Calculated properties

formula, space group, experiment, theory, result
MgZnSi2P4, I-4, -, AFQMC on the volume (with the RPA's size correction), bulk modulus K calculated with AFQMC 83.6 GPa; AFQMC atomic volume 19.86 Å³/atom; volume correction ΔV/V from AFQMC -0.2 %
ordered BeGeAs1.5P0.5, No. 5, -, AFQMC on the volume (with the RPA's size correction), bulk modulus K calculated with AFQMC 84.8 GPa; AFQMC atomic volume 19.05 Å³/atom; volume correction ΔV/V from AFQMC -0.6 %
chalcopyrite-type ZnGeP2, -, "bulk modulus 79 GPa (energy-dispersive x-ray diffraction in a diamond anvil cell), volume 20.05 Å³/atom (diffraction)", AFQMC on the volume (with the RPA's size correction and r2SCAN's curve), bulk modulus K calculated with AFQMC 88.9 GPa; AFQMC atomic volume 19.93 Å³/atom
Sr2TeF2, I4/mmm, -, AFQMC on the volume (with the RPA's size correction and r2SCAN's curve), bulk modulus K calculated with AFQMC 51.5 GPa; AFQMC atomic volume 22.69 Å³/atom
Al2MgTe4, No. 82, -, AFQMC on the volume (with the RPA's size correction), bulk modulus K calculated with AFQMC 32.1 GPa; AFQMC atomic volume 32.17 Å³/atom; volume correction ΔV/V from AFQMC -2.3 %
Y2TiWO8, C2, -, AFQMC on the volume (with the RPA's size correction), bulk modulus K calculated with AFQMC 152.8 GPa; AFQMC atomic volume 11.85 Å³/atom; volume correction ΔV/V from AFQMC -1.0 %
Sr4PI5, No. 12, -, AFQMC on the volume (with the RPA's size correction), bulk modulus K calculated with AFQMC 18.8 GPa; AFQMC atomic volume 40.02 Å³/atom; volume correction ΔV/V from AFQMC -4.0 %
MgZnTi2O6, R3, -, AFQMC on the volume (with the RPA's size correction), bulk modulus K calculated with AFQMC 172.5 GPa; AFQMC atomic volume 10.27 Å³/atom; volume correction ΔV/V from AFQMC 0.0 %
BeMgSi2N4, No. 82, -, AFQMC on the volume (with the RPA's size correction), bulk modulus K calculated with AFQMC 201 GPa; AFQMC atomic volume 9.50 Å³/atom; volume correction ΔV/V from AFQMC 0.5 %
AlSiCN, No. 156, -, AFQMC on the volume (with the RPA's size correction), bulk modulus K calculated with AFQMC 212 GPa; AFQMC atomic volume 10.46 Å³/atom; volume correction ΔV/V from AFQMC 0.7 %
GaCuSr2O3S, No. 129, -, AFQMC on the volume (with the RPA's size correction), bulk modulus K calculated with AFQMC 102.5 GPa; AFQMC atomic volume 14.62 Å³/atom; volume correction ΔV/V from AFQMC -0.2 %
CaLi2O2, No. 164, -, AFQMC on the volume (with the RPA's size correction and r2SCAN+rVV10's curve), bulk modulus K calculated with AFQMC 96.6 GPa; AFQMC atomic volume 10.52 Å³/atom
CaSeO4, No. 88, -, AFQMC on the volume (with the RPA's size correction), bulk modulus K calculated with AFQMC 89.5 GPa; AFQMC atomic volume 12.21 Å³/atom; volume correction ΔV/V from AFQMC 0.1 %
LiNbO3-type MgTiO3, R3c, "MgTiO3 (R-3): bulk modulus 161 GPa (single crystal, high-pressure single-crystal X-ray diffraction), volume 10.25 Å³/atom (diffraction)", AFQMC on the volume (with the RPA's size correction), bulk modulus K calculated with AFQMC 173.8 GPa; AFQMC atomic volume 10.17 Å³/atom; volume correction ΔV/V from AFQMC -0.2 %
cubic antiperovskite Na3OCl, -, volume 18.18 Å³/atom (diffraction), AFQMC on the volume (with the RPA's size correction), bulk modulus K calculated with AFQMC 36.7 GPa; AFQMC atomic volume 17.89 Å³/atom; volume correction ΔV/V from AFQMC 0.4 %
Al2TeS2, No. 109, -, AFQMC on the volume (with the RPA's size correction), bulk modulus K calculated with AFQMC 31.7 GPa; AFQMC atomic volume 25.19 Å³/atom; volume correction ΔV/V from AFQMC -2.3 %